Calculated properties

DFT (r2SCAN) gives IrRh3Ba2Sb4 [P-4m2] a V/N of 23.2 A^3/atom.
DFT (r2SCAN) gives Pt2Sr2O7 [Fd-3m] a V/N of 13.1 A^3/atom.
DFT (r2SCAN) predicts that Ru2UAc [R-3m] has a V/N of 24.5 A^3/atom.
r2SCAN+rVV10 gives Cs4RbCl5 [Immm] a V/N of 40.2 A^3/atom.
r2SCAN+rVV10 predicts that ZnAgCl3 [C2/c] has a V/N of 23.4 A^3/atom.
r2SCAN+U+rVV10 predicts that LiTlMnBr6 [P312] has a V/N of 26.7 A^3/atom.
DFT (r2SCAN) gives Tl5Th3 [Cmcm] a V/N of 28.5 A^3/atom.
r2SCAN+rVV10 gives BiBa4SbAt2 [P2/m] a V/N of 47.0 A^3/atom.
DFT (r2SCAN) predicts that Au2Ca8N3 [C2/m] has a V/N of 24.1 A^3/atom.
r2SCAN+rVV10 predicts that Fr2PoBr4Cl2 [I4/mmm] has a V/N of 36.0 A^3/atom.
DFT (r2SCAN) gives Bi4Ti7 [C2/m] a V/N of 21.4 A^3/atom.
DFT (r2SCAN) gives Eu2GeO5 [C2/c] a V/N of 14.9 A^3/atom.
r2SCAN+U gives Na2TlPuBr6 [R3] a V/N of 34.3 A^3/atom.
DFT (r2SCAN) predicts that Al3FeTi2 [P63/mmc] has a V/N of 15.0 A^3/atom.
DFT (r2SCAN) gives In3La2Si [Pmm2] a V/N of 27.5 A^3/atom.
DFT (r2SCAN) gives AlAg [Pmmn] a V/N of 16.4 A^3/atom. As measured, AlAg (R-3m) has a volume of 17.18 Å³/atom (diffraction).
r2SCAN+U predicts that V4O5F7 [P1] has a V/N of 12.3 A^3/atom.
DFT (r2SCAN) gives BiSc4PTe2 [P2/m] a V/N of 24.2 A^3/atom.
DFT (r2SCAN) predicts that MgCuP2O7 [C2] has a V/N of 10.7 A^3/atom.
r2SCAN+rVV10 predicts that La6SbP4 [Cmcm] has a V/N of 29.9 A^3/atom.
DFT (r2SCAN) predicts that Ru5TaHf4 [P4/mmm] has a V/N of 16.6 A^3/atom.
DFT (r2SCAN) predicts that CaMg [Pm-3m] has a V/N of 31.3 A^3/atom.
r2SCAN+rVV10 predicts that AgSe6I2 [P-1] has a V/N of 28.8 A^3/atom.
r2SCAN+rVV10 gives Ga3Cu3Te4Se2 [Cc] a V/N of 25.0 A^3/atom.